Simulation summary

Q: What does DFT-PBE give for MnCoNi2 (space group F-43m) (remark: doubtful)?
A: The DOS within ~0.2 eV of E_F is 1.378 states/eV per atom.

Q: What does DFT-PBEsol give for Pb2SeTe (space group Pmc21) (+1.5% biaxial strain in the (100) plane) (remark: doubtful)?
A: The energy difference ΔE with respect to the unstrained lattice is 2.623 meV/atom.

Task: estimate the DFT-PBEsol result for Si2GeO6 (space group C222) (+1.6% biaxial strain in the (001) plane).
Answer: atomic volume 14.8 A^3/atom

When unstrained Si (4-layer polytype, P63/mmc) is measured, the highest zone-centre phonon is 516 cm⁻¹ (powder, Raman at room temperature).
Q: What does CHGNet 0.3.0 (machine-learned potential) give for hexagonal diamond elemental silicon (space group P6₃/mmc) (+1.2% uniaxial strain along [1-100]) (remark: without LO-TO splitting)?
A: The maximum zone-center phonon frequency (no LO-TO splitting) is 398 1/cm.

Experimentally, GeS0.25Se0.75 (alloy, Pnma) has a band gap of 1.27 eV (nanostructure, diffuse reflectance).
Q: What does DFT (LDA) give for Ge₄SSe₃ (space group Pm) (at 6 GPa) (remark: doubtful: the gap is so narrow that the bands may be crossed or inverted)?
A: The theoretical E_gap is 0.11 eV.

Q: What does DFT-PBEsol give for Hf2TiVO8 (space group Pm) (+2.25% biaxial strain in the (010) plane)?
A: The maximum first-shell bond length around hafnium is 2.193 Å and the perpendicular strain ε_⊥ along the (010) normal is -1.747 %.

Task: estimate the rSCAN result for L12 MnZn3 (space group Pm-3m) (remark: not the ground state).
Answer: magnetic moment per atom 0.80 μ_B/atom

Task: estimate the DFT-PBEsol result for KMgAs (space group P6₃mc).
Answer: elastic stiffness constant C33 37.33 GPa, elastic stiffness constant C44 2.51 GPa and ν (Hill average) 0.331

Q: What does DFT-r2SCAN give for Cd₂Ni₂Ta₂O₉ (space group P3̄c1)?
A: The magnetic moment per atom is 0.27 μ_B/atom.

In experiments on Ag2O (Pn-3m), the volume is 17.50 Å³/atom (diffraction).
Q: What does revTPSS give for cuprite-type disilver oxide?
A: The atomic volume is 17.9 A^3/atom.

Q: What does DFT-r2SCAN give for a 2D sheet of Sn₃Se₄S₂?
A: The a-axis length is 6.547 Å, the b-axis lattice constant is 11.34 Å, the ⟨d_NN⟩ is 2.639 Å, the height difference Δz between the highest and lowest atoms is 3.180 Å, the minimum first-shell coordination distance d_min of S is 2.583 Å and the maximum first-shell bond length around sulfur is 2.603 Å.

Task: estimate the revPBE result for SnSi₅C₆ (space group Cm) (remark: doubtful: it includes the strain energy of another functional's geometry).
Answer: formation energy -0.04 eV per atom

Q: What does r²SCAN+rVV10 give for scandium orthotantalate (space group Pc)?
A: The theoretical smallest valence-to-conduction band gap at the same k-point is 3.646 eV.

Task: estimate the DFT (LDA) result for ZrVN2 (space group R-3m) (remark: doubtful: it includes the strain energy of another functional's geometry).
Answer: formation energy -1.72 eV per atom

Task: estimate the DFT-PBE result for Be₉V₆Mn₆Cu₈ (space group Fm3̄m).
Answer: largest on-site spin moment 2.770 μ_B

Task: estimate the AM05 result for LaLuTaNbO₈ (space group P2) (+2% biaxial strain in the (010) plane, other dimensions held).
Answer: harmonic mean of the directional hole effective masses 2.027 m_0

Task: estimate the DFT-PBEsol result for YAlN₂ (space group P3m1).
Answer: density 4.258 g/cm3, ⟨d_NN⟩ 1.991 Å, a-axis length 3.448 Å, lattice parameter c 16.35 Å and ⟨d⟩ from the Y site to its 4 NNs 2.190 Å

Q: What does PBE+D3(BJ) give for O3-nickel(IV) oxide (+2.4% biaxial strain in the (0001) plane)?
A: The perpendicular strain ε_⊥ along the (0001) normal is -1.412 %.

Task: estimate the HSE06@PBE result for Pb2Zn2SSe3 (space group Pm).
Answer: theoretical E_gap 1.44 eV

Task: estimate the DFT-PBE result for frohbergite (iron ditelluride) (-3% uniaxial strain along [010], other dimensions held) (remark: without LO-TO splitting).
Answer: maximum zone-center phonon frequency (no LO-TO splitting) 285 1/cm

Q: What does optB88-vdW give for Zr2WVO8 (space group Cmmm)?
A: The magnetic moment per atom is 0.25 μ_B/atom.

Q: What does DFT-r2SCAN give for a 2D sheet of Al₂TeSe?
A: The harmonic mean of the directional hole effective masses is 0.253 m_0 and the average in-plane Young's modulus Y_2D is 68.15 N/m.

Task: estimate the WC result for PbSnTe₂ (space group Pmm2).
Answer: theoretical E_gap 0.00 eV

Q: What does DFT (LDA) give for NbSi3C2Ge2 (space group P3m1) (at 6 GPa)?
A: The theoretical E_gap is 0.00 eV.

Task: estimate the MACE-MPA-0 (machine-learned potential) result for KLaHfO4 (space group P4/nmm).
Answer: G_VRH 39.11 GPa, polycrystalline Young's modulus (Hill) 100.5 GPa, elastic stiffness constant C11 154.0 GPa, elastic stiffness constant C12 22.08 GPa, elastic stiffness constant C13 57.94 GPa and elastic stiffness constant C33 114.6 GPa

Task: estimate the DFT-PBEsol result for Cd₂SeTe (space group P4̄m2) (-2.4% biaxial strain in the (001) plane, other dimensions held).
Answer: wavenumber of the lowest-lying optical phonon at the Brillouin zone centre (negative if imaginary) 22.62 1/cm

Q: What does TPSS give for TiVGa₅ (space group Pmc2₁) (+2% biaxial strain in the (010) plane, other dimensions held)?
A: The DOS within ~0.4 eV of E_F is 0.510 states/eV per atom.

Task: estimate the PET-OMAD-S (machine-learned potential) result for TaNbAs₂ (space group R3̄m) (remark: without LO-TO splitting).
Answer: maximum zone-center phonon frequency (no LO-TO splitting) 236 1/cm

Task: estimate the DFT-PBEsol result for IrMoO₅ (space group Amm2) (-0.8% biaxial strain in the (001) plane).
Answer: DOS within ~0.2 eV of E_F 0.260 states/eV per atom, energy difference ΔE with respect to the unstrained lattice 3.375 meV/atom and average in-plane normal stress (+ tensile, − compressive) -4.854 GPa

Q: What does SevenNet-0 (machine-learned potential) give for In₃Al₂Sb₅ (space group Imm2)?
A: The atomic volume is 33.9 A^3/atom.

Q: What does DFT-PBEsol give for LaAl4 (space group I4/mmm)?
A: The wavenumber of the lowest-lying optical phonon at the Brillouin zone centre (negative if imaginary) is 117.0 1/cm.

Q: What does DFT-r2SCAN give for CoAgGe₂ (space group Pmn2₁)?
A: The DOS within ~0.2 eV of E_F is 0.377 states/eV per atom.